Computed values

CoFeHfMn₂Si₄Zr (space group P2, monoclinic); DFT (PBEsol); average volume per atom: 13.6 Å³/atom
Cu3PSe4 (space group I-42m); PBE0; calculated smallest valence-to-conduction band gap at the same k-point: 1.958 eV [experiment: Cu3PSe4 (Pmn21): optical gap 1.4 eV (at room temperature, by diffuse reflectance, on a powder)]
AlLa₂Rh₂Si (space group P4mm, tetragonal); DFT (r2SCAN); softest optical mode frequency at q = 0 (negative if unstable): 89.94 1/cm
B₄NbTi₃ (space group Cm, monoclinic); SevenNet-l3i5 (machine-learned potential); heat of formation: -0.85 eV per atom
CoCu₂In₂Ni₃ (space group Fmmm, orthorhombic); DFT (PBEsol); average volume per atom: 12.8 Å³/atom
zinc-blende ZnS; AFQMC; E_coh per atom: 3.204 eV per atom [experiment: cohesive energy 609 kJ/mol, or 3.16 eV per atom (zinc blende)]
Cs2Na2MgZnO4 (space group C2); r²SCAN+D3(BJ)-ATM; static relative permittivity: 10.4
FHLa₂SSe (space group P6̄m2, hexagonal), superlattice with 2/2 periodicity; SevenNet-l3i5 (machine-learned potential); polycrystalline shear modulus in the Voigt-Reuss-Hill approximation: 37.33 GPa; Hill-averaged Young's modulus: 96.14 GPa; c11: 149.0 GPa; c12: 76.11 GPa; c13: 38.10 GPa; c33: 102.5 GPa
half-Heusler TiPtGe (space group F-43m); DFT (PBEsol) (remark: without LO-TO splitting); ω_max(Γ): 248 1/cm
GeIr (space group R3̄m, rhombohedral); TM; DOS within ~0.2 eV of E_F: 0.476 states/eV per atom; mean Fermi velocity ⟨v_F⟩: 6.471 10⁵ m/s
Ga6P5As (space group P-4m2); SCAN (remark: doubtful: it includes the strain energy of another functional's geometry); heat of formation: -0.44 eV per atom
CdMg₂Te₄Zn (space group P4̄m2, tetragonal), P = 6 GPa; rSCAN; calculated VBM–CBM gap: 2.34 eV
ordered Sn₀.₄Si₀.₆ (space group Imm2, orthorhombic), P = 4.5 GPa; DFT (r2SCAN); DOS within ~0.2 eV of E_F: 0.060 states/eV per atom
Ir₂Pd₃RuZn₆ (space group Cmmm, orthorhombic); hybrid DFT (HSE06); DOS within ~0.4 eV of E_F: 0.377 states/eV per atom
ordered InP₀.₈As₀.₂ (space group I4̄, tetragonal); DFT (r2SCAN); reciprocal of the direction-averaged inverse hole effective mass: 0.140 m_e
RuTaVW (space group F4̄3m, cubic); DFT (r2SCAN); theoretical density: 14.17 g/cm3; mean NN distance: 2.699 Å; a-axis lattice constant: 6.233 Å; avg. NN distance at the Ta site (8 neighbors): 2.699 Å